First-principles data

PBEsol gives K4H2ClBr (P2/m) (at a pressure of 2 GPa) a volume of 24.8 A^3/atom.
MACE-MPA-0+D3(BJ) (machine-learned potential) predicts that HgCd4Se5 (R3m) (at a pressure of 4 GPa) has a volume of 27.0 A^3/atom.
r²SCAN predicts that Gd2In (P63/mmc) has a volume of 28.8 A^3/atom. Measurements on Gd2In (P63/mmc) find a volume of 28.57 Å³/atom (diffraction).
PBEsol gives Ru4Al3Ge (Im-3m) a volume of 13.2 A^3/atom.
PET-OMAD-S+D3(BJ) (machine-learned potential) gives AuI (F-43m) a volume of 31.2 A^3/atom. Measurements on AuI (P42/ncm) find a volume of 32.48 Å³/atom (diffraction).
PET-MAD-S 1.6 (machine-learned potential) gives MgCaO2 (Pmmn) (under biaxial strain of +2.4% in the (001) plane) a volume of 12.0 A^3/atom.
HISS gives NbHfN (Cmmm) a volume of 14.3 A^3/atom.
r²SCAN+rVV10 predicts that Cd4S2SeTe (I-42m) has a volume of 28.1 A^3/atom.
r²SCAN+D4 gives RbO2Cl (Cmcm) a volume of 19.7 A^3/atom.
CHGNet 0.3.0+D3(BJ) (machine-learned potential) predicts that CuGaI4 (I-4) (at 0.5 GPa) has a volume of 32.9 A^3/atom. Experiment gives CuGaI4 (I-4) at ambient pressure a volume of 35.91 Å³/atom (diffraction).
optB88-vdW gives BiInSe2 (R3m) a volume of 30.7 A^3/atom.
LDA predicts that Ga2Cd2O5 (R3m) has a volume of 12.2 A^3/atom.
HSE06 gives CuSrGe (P63/mmc) a volume of 23.9 A^3/atom.
vdW-DF-C09 gives BiInCdMg (Pmmm) (uniaxial strain ε = -1.6% along [001]) a volume of 25.0 A^3/atom.
PBEsol gives Al8AgTi2 (P4/mmm) a volume of 16.3 A^3/atom.
PET-OMat-S (machine-learned potential) gives Co4LuLa3Si4 (I4mm) a volume of 20.2 A^3/atom.